Simulation summary

chalcopyrite copper indium sulfide was studied in r2SCAN meta-GGA, where its formation enthalpy equals -0.64 eV/atom. Experiment gives CuInS2 (I-42d) a formation enthalpy of -221.7 kJ/mol.

beta-K3AlF6 in I4/m was studied in HSEsol, where its formation enthalpy equals -3.33 eV/atom. In experiments on K3AlF6 (I41/a), the formation enthalpy is -3358.1 kJ/mol.